With SevenNet-l3i5+D3(BJ) (machine-learned potential), we obtain for silicon tetraiodide in I-43m, no. 217 a volume per atom of 47.7 Å³/atom. In the lab, SiI4 (Pa-3) shows a volume of 42.98 Å³/atom (diffraction).